When anticotunnite lithium oxide is calculated with r²SCAN+D4, the volume per atom is 7.5 Å³ per atom. When Li2O (Fm-3m) is measured, the volume is 8.23 Å³/atom (diffraction).

When Sc2GeN in #194 is calculated with HSE06 hybrid DFT, the elastic constant C33 is 268.5 GPa, the elastic constant C44 is 95.36 GPa, the Poisson's ratio (Voigt–Reuss–Hill average) is 0.219, the longitudinal sound speed in the polycrystalline material is 7.292 km/s, the polycrystalline transverse sound velocity is 4.372 km/s and the elastic-constant Debye temperature T_D is 580.7 K.

When LuBaO6I in #149 is calculated with r2SCAN meta-GGA, the volume per atom is 16.5 Å³ per atom.

We ran DFT (PBEsol) on BiEu2Sb2 in #71 and found that its net magnetization is 2.72 Bohr magnetons per atom.

We ran RPA@PBEsol on ZrCoNiSi2 in I-4m2 (remark: doubtful: it includes the strain energy of another functional's geometry) and found that its formation energy from the elements is -0.71 eV per atom.

We ran r2SCAN meta-GGA on HgRbCsTe in #119 and found that its a is 6.239 Å, its unit-cell edge length c is 8.825 Å, its volumetric mass density is 5.284 g/cm3, its mean nearest-neighbor separation is 3.821 Å and its mean Hg–neighbor distance (8 nearest neighbors) is 3.821 Å.

When Zn6S5Se in #157 is calculated with PET-OMat-S (machine-learned potential), the formation energy from the elements is -0.80 eV per atom.

When Mo3AlGa2Sb3 in Fmm2 (-2.4% biaxial strain in the (100) plane, other dimensions held) is calculated with r2SCAN meta-GGA, the lowest optical phonon frequency at Γ (imaginary shown as negative) is 110.5 1/cm.

When ordered Mg0.5Zn0.5Ga2O4 in #216 is calculated with r2SCAN meta-GGA, the volume per atom is 10.4 Å³ per atom.

We ran PET-OMAD-S (machine-learned potential) on La3ScO in Pm-3m and found that its lowest optical phonon frequency at Γ (imaginary shown as negative) is 55.31 1/cm.

When Au2CdGeS3Se in Cm is calculated with DFT (PBEsol) (remark: doubtful: the gap is so narrow that the bands may be inverted), the average electron effective mass is 0.23 m0.

When ordered Cs0.5Rb0.5AuO2 in #38 is calculated with DFT (PBEsol), the polycrystalline transverse sound velocity is 1.377 km/s and the elastic-constant Debye temperature T_D is 161.5 K.

We ran DFT (PBEsol) on NiPt5Si3 in #38 and found that its density of states within about 0.2 eV of the Fermi energy is 0.219 states/eV per atom, its Voigt–Reuss–Hill shear modulus is 58.31 GPa, its VRH Young's modulus is 161.0 GPa, its Poisson's ratio (Voigt–Reuss–Hill average) is 0.380, its longitudinal sound speed in the polycrystalline material is 4.495 km/s and its polycrystalline transverse sound velocity is 1.976 km/s.

When Al3Ga2TlAs6 in #156 is calculated with r2SCAN meta-GGA, the volume per atom is 24.0 Å³ per atom.

When R-niobium pentoxide (-1% axial strain in the [010] direction) is calculated with TM, the computed E_g (direct) is 3.031 eV. In experiments on unstrained Nb2O5 (orthorhombic, Pbam), the band gap is 3.5 eV.

When AgLiO2 in #15 is calculated with GW (G0W0@r²SCAN), the computed bandgap is 2.62 eV.

We ran r2SCAN meta-GGA on SnVTi2 in #123 (lattice fixed to that of Ti2TaSn) and found that its mean nearest-neighbor separation is 2.821 Å and its mean V-site bond distance (CN = 14) is 3.012 Å.

We ran vdW-DF-cx on Sc2AsPSe6Te2 in #1 and found that its hole conductivity effective mass (directional harmonic mean) is 0.550 m0.

We ran DFT (PBEsol) on ordered ZnS0.5Se0.25Te0.25 in #156 and found that its Voigt–Reuss–Hill shear modulus is 29.18 GPa, its VRH Young's modulus is 76.16 GPa, its elastic constant C11 is 106.5 GPa, its elastic constant C12 is 47.47 GPa and its elastic constant C13 is 38.13 GPa.

When MgCuGa in P-62m is calculated with optB86b-vdW, the volume per atom is 16.1 Å³ per atom.

When RbAsCl3F in #1 ((001) in-plane biaxial strain of -4.5%, no out-of-plane cell relaxation) is calculated with HSE06+BSE, the lowest direct exciton binding energy is 1.502 eV, the E_opt (first bright exciton) is 3.227 eV and the n(589 nm) with excitonic effects is 1.975.

We ran DFT (PBEsol) on cubic dicalcium stannide and found that its Voigt–Reuss–Hill shear modulus is 21.55 GPa, its VRH Young's modulus is 53.10 GPa, its elastic constant C11 is 66.69 GPa, its elastic constant C12 is 16.22 GPa and its elastic constant C44 is 19.39 GPa.

When ZnAuCuGeSe4 in #82 is calculated with r²SCAN0, the volume per atom is 22.9 Å³ per atom.

When ZrAu4 in I4/m (on the lattice of TiAu4) is calculated with HISS, the computed bandgap is 0.00 eV.